First-principles data

At the DFT-r2SCAN level, Co7Pt2B [Cmcm] shows a modulus of rigidity (G) of 80 GPa and a Young's modulus (Y) of 212 GPa.
According to r2SCAN+U, AgFeF5 [C2/c] has a modulus of rigidity (G) of 25 GPa and a Young's modulus (Y) of 61 GPa.
According to DFT-r2SCAN, orthorhombic dimolybdenum carbide has a modulus of rigidity (G) of 156 GPa and a Young's modulus (Y) of 401 GPa. Measurements on it find a shear modulus of 139 GPa (ultrasonic pulse-echo) and a Young's modulus of 351 GPa (ultrasonic pulse-echo).
At the DFT-r2SCAN level, hexagonal rhenium diboride shows a modulus of rigidity (G) of 291.5 GPa and a Young's modulus (Y) of 686 GPa. Measurements on ReB2 (P63/mmc) find a shear modulus of 273 GPa (hexagonal ReB2 type, 295 K, resonant ultrasound spectroscopy) and a Young's modulus of 661 GPa (hexagonal ReB2 type, 295 K, resonant ultrasound spectroscopy).
At the r2SCAN+rVV10 level, tetragonal CdGeAs₂ (cadmium germanium arsenide) [#115] shows a modulus of rigidity (G) of 26 GPa and a Young's modulus (Y) of 68 GPa. In experiments on CdGeAs2 (I-42d), the shear modulus is 29.5 GPa and the Young's modulus is 74 GPa.
At the r2SCAN+U level, tetragonal GeV₂O₆ [#136] shows a modulus of rigidity (G) of 141 GPa and a Young's modulus (Y) of 358 GPa.
According to r2SCAN+U, orthorhombic Ni₃O₄ [#65] has a modulus of rigidity (G) of 89 GPa and a Young's modulus (Y) of 226 GPa.
At the DFT-r2SCAN level, cubic Cu₂₃BeAl₈ [#225] shows a modulus of rigidity (G) of 37.1 GPa and a Young's modulus (Y) of 103 GPa.
According to DFT-r2SCAN, CuCr2S4 [Fd-3m] has a modulus of rigidity (G) of 42 GPa and a Young's modulus (Y) of 111 GPa.
According to DFT-r2SCAN, rhombohedral ZnBeWMoN₄ [#160] has a modulus of rigidity (G) of 152 GPa and a Young's modulus (Y) of 387 GPa.
At the r2SCAN+rVV10 level, orthorhombic ZnSnSb₂ (zinc tin antimonide) [#51] shows a modulus of rigidity (G) of 25 GPa and a Young's modulus (Y) of 65 GPa.
At the DFT-r2SCAN level, GeI2 [Fd-3m] shows a modulus of rigidity (G) of 9 GPa and a Young's modulus (Y) of 23 GPa.
According to DFT-r2SCAN, AlVBO4 [Imma] has a modulus of rigidity (G) of 168 GPa and a Young's modulus (Y) of 414 GPa.
According to DFT-r2SCAN, orthorhombic ordered Sn₀.₇₅Ge₀.₂₅ [#51] has a modulus of rigidity (G) of 29 GPa and a Young's modulus (Y) of 71 GPa.
At the DFT-r2SCAN level, Pt2VGa [I4/mmm] shows a modulus of rigidity (G) of 84.7 GPa and a Young's modulus (Y) of 224 GPa.
At the DFT-r2SCAN level, rhombohedral CaMgZr₂N₄ [#166] shows a modulus of rigidity (G) of 131 GPa and a Young's modulus (Y) of 316 GPa.